La2 O5 Te2 Zr2 [I4/mmm, no. 139] / DD-RSH-CAM+SOC / calculated largest energy gap near the Fermi level 1.989 eV / calculated E_LUMO − E_HOMO 1.989 eV
tetragonal SrTiO₃ [I4/mcm, no. 140], K-for-Sr substitution, 1 in 8 / HSE06 (remark: doubtful: the moment doesn't fit the electron count, so bands are partly filled on this k-mesh) / calculated largest energy gap near the Fermi level 3.100 eV / calculated E_LUMO − E_HOMO 0.000 eV / total spin moment per cell 0.500 μB / largest local spin magnetic moment μ_spin 0.041 μB; vs experiment: undoped SrTiO3 (perovskite, I4/mcm): band gap = 3.26 eV (single crystal, 3 K, optical absorption)
Mg3 S2 Se1 [Cc, no. 9], neutral Se-on-S antisite (site 2 of 2), 72-atom cell / PBEsol / calculated largest energy gap near the Fermi level 2.915 eV / calculated E_LUMO − E_HOMO 2.915 eV
Ag3 As1 S4 [I4̄2m, no. 121], Se-for-S substitution, 1 in 32 / DSH / calculated largest energy gap near the Fermi level 1.921 eV / calculated E_LUMO − E_HOMO 1.921 eV
BaCu2O2 [I41/amd], Re substituting for Cu, 25% Re / DD-RSH-CAM / calculated largest energy gap near the Fermi level 2.547 eV / calculated E_LUMO − E_HOMO 2.547 eV
Mg5Zn3O8 [Pm] / r2SCAN / calculated largest energy gap near the Fermi level 3.357 eV / calculated E_LUMO − E_HOMO 3.357 eV
β′-MoO₃, Lu-for-Mo substitution (site 1 of 2), 1 in 8 / vdW-DF2 / calculated largest energy gap near the Fermi level 0.918 eV / calculated E_LUMO − E_HOMO 0.390 eV; vs experiment: undoped MoO3 (Pnma): band gap = 2.9 eV (crystalline)
Al1 N6 Sc4 Y1 [Pmmm, no. 47], In-for-Sc substitution (site 1 of 2), 1 in 8 / evGW@r2SCAN / calculated largest energy gap near the Fermi level 1.553 eV / calculated E_LUMO − E_HOMO 1.553 eV
Al1 As8 In7 [I4̄m2, no. 119], Sn-for-In substitution (site 2 of 2), 1 in 14 / HSE06 / calculated largest energy gap near the Fermi level 0.389 eV / calculated E_LUMO − E_HOMO 0.000 eV
As2 Zn1 [P2₁/c, no. 14], In-for-Zn substitution (site 2 of 2), 1 in 16 / HSE06 / calculated largest energy gap near the Fermi level 0.807 eV / calculated E_LUMO − E_HOMO 0.000 eV; vs experiment: undoped As2 Zn1 (P21/c): band gap = 0.92 eV
KLaGeSe4 [P21], neutral La vacancy, 28-atom cell / PBEsol / calculated largest energy gap near the Fermi level 1.187 eV / calculated E_LUMO − E_HOMO 0.000 eV
Ni1 S4 Zr2 [Cm, no. 8], neutral Ni-on-S antisite (site 2 of 4), 35-atom cell / HSE06 / calculated largest energy gap near the Fermi level 0.911 eV / calculated E_LUMO − E_HOMO 0.911 eV
Cr1 Cu1 S3 Sr1 [P2₁/m, no. 11], F-for-S substitution (next to 3 Cr), 16.7% F / HISS / calculated largest energy gap near the Fermi level 1.463 eV / calculated E_LUMO − E_HOMO 1.463 eV / total spin moment per cell 7 μB / largest local spin magnetic moment μ_spin 3.530 μB
La3 Lu1 O6 [Pm, no. 6], S-for-O substitution (site 1 of 6), 1 in 18 / RS-DDH / calculated largest energy gap near the Fermi level 5.232 eV / calculated E_LUMO − E_HOMO 5.232 eV
BaCoP2O7 [P-1], Ge substituting for P (site 1 of 2), 1 in 12 / WC (remark: doubtful) / calculated largest energy gap near the Fermi level 0.406 eV
Ba1 Cs2 I4 [C2/m, no. 12], neutral Ba monovacancy, 28-atom cell / HSE06 / calculated largest energy gap near the Fermi level 2.398 eV / calculated E_LUMO − E_HOMO 1.861 eV
S3 Se1 W2 [Imm2, no. 44], neutral Se-on-W antisite (next to 4 S and 2 Se), 24-atom cell / HSE06+D3(BJ) / calculated largest energy gap near the Fermi level 0.527 eV / calculated E_LUMO − E_HOMO 0.413 eV
Br4 Cs1 Tl1 [P2₁2₁2₁, no. 19] / r2SCAN+D3(BJ)-ATM / calculated largest energy gap near the Fermi level 3.218 eV / calculated E_LUMO − E_HOMO 2.302 eV
Y2CSe [P63/mmc] / HSE06 / calculated largest energy gap near the Fermi level 0.540 eV / calculated E_LUMO − E_HOMO 0.540 eV
chalcopyrite ZnGeP₂, Si-for-Zn substitution, 1 in 8 / HSE06 / calculated largest energy gap near the Fermi level 0.972 eV / calculated E_LUMO − E_HOMO 0.000 eV; vs experiment: undoped ZnGeP2 (chalcopyrite, I-42d): band gap = 2.1 eV
low quartz (SiO₂) / HSE06@PBE / calculated largest energy gap near the Fermi level 7.794 eV / calculated E_LUMO − E_HOMO 7.794 eV; vs experiment: band gap = 9.0 eV (quartz, approximate)
Al6 As5 Ga1 P2 [R3m, no. 160], neutral As monovacancy (site 1 of 5), 42-atom cell / BEEF-vdW (remark: doubtful) / calculated largest energy gap near the Fermi level 0.558 eV
Ag4Br3I [I-42m], neutral Br-on-I antisite, 32-atom cell / HSE06 / calculated largest energy gap near the Fermi level 2.427 eV / calculated E_LUMO − E_HOMO 2.427 eV; vs experiment: undoped AgBr0.75I0.25 (alloy, Fm-3m): band gap = 2.45 eV (4.2 K, analysis of the indirect optical absorption edge)
La2OS2 [Ibam], Cl substituting for O, 1 in 6 / r2SCAN / calculated largest energy gap near the Fermi level 1.492 eV / calculated E_LUMO − E_HOMO 0.000 eV
Hf1 Pt1 S2 Se2 [P3̄m1, no. 164], Br-for-Se substitution, 1 in 8 / HSE06 / calculated largest energy gap near the Fermi level 0.916 eV / calculated E_LUMO − E_HOMO 0.000 eV / largest local spin magnetic moment μ_spin 0.119 μB
Bi4 Sb2 Se1 Te8 [P3m1, no. 156], neutral Se-on-Te antisite (site 6 of 8), 45-atom cell / HSE06+D3(BJ) / calculated largest energy gap near the Fermi level 0.650 eV / calculated E_LUMO − E_HOMO 0.650 eV
2H-MoTe₂ [P6₃/mmc, no. 194] / DSH / calculated largest energy gap near the Fermi level 1.170 eV / calculated E_LUMO − E_HOMO 1.170 eV; vs experiment: band gap = 1.04 eV (unstrained, layered flake in photodetector)
anti-ReO3 Cu₃N, Cl-for-N substitution, 1 in 8 / HSE06 / calculated largest energy gap near the Fermi level 1.035 eV / calculated E_LUMO − E_HOMO 1.035 eV; vs experiment: undoped Cu3N (anti-ReO3, Pm-3m): optical gap = 1.92 eV (UV-vis absorption)
Al2 As4 Ga3 P1 [P1, no. 1], neutral Al-on-As antisite (site 4 of 4), 30-atom cell / N12-SX (remark: doubtful: the moment doesn't fit the electron count, so bands are partly filled on this k-mesh) / calculated largest energy gap near the Fermi level 1.194 eV / calculated E_LUMO − E_HOMO 0.000 eV / total spin moment per cell 1 μB / largest local spin magnetic moment μ_spin 0.080 μB
Ca3 I17 Mn6 S1 [Cm, no. 8] / rVV10 / calculated largest energy gap near the Fermi level 0.868 eV / calculated E_LUMO − E_HOMO 0.000 eV
Ga4PAs3 [Pm], neutral As-on-P antisite (site 2 of 2), 32-atom cell / GW (G0W0 from PBEsol) / calculated largest energy gap near the Fermi level 1.591 eV / calculated E_LUMO − E_HOMO 1.591 eV; vs experiment: Ga4PAs3 (alloy, F-43m): band gap = 1.72 eV (film, photoluminescence)
As4 Ca3 Cu2 Mg2 [P3̄m1, no. 164] / r2SCAN0 / calculated largest energy gap near the Fermi level 1.831 eV / calculated E_LUMO − E_HOMO 1.831 eV